compound; space group; functional; result; observed
Sr2YNbO6; P21/c; r²SCANh; calculated electronic band gap 4.7 eV; band gap = 3.9 eV (powder, diffuse reflectance)
γ-titanium aluminide; P4/mmm, No. 123; DFT (LDA); "single-crystal elastic constant C33 181 GPa; single-crystal elastic constant C44 126 GPa; single-crystal elastic constant C66 37.7 GPa"; -
ZnAl2O4 spinel; Fd-3m; AM05; V/N 9 Å3/atom; volume = 9.46 Å³/atom (diffraction)
NaO6Si2V; C2/c, No. 15; PBE0; "single-crystal elastic constant C33 287 GPa; single-crystal elastic constant C44 64.1 GPa; single-crystal elastic constant C66 94.5 GPa"; -